[PBE+rVV10L] PdMn (P4/mmm): volume = 14.5 Å³ per atom [lab value: volume = 14.84 Å³/atom (diffraction)]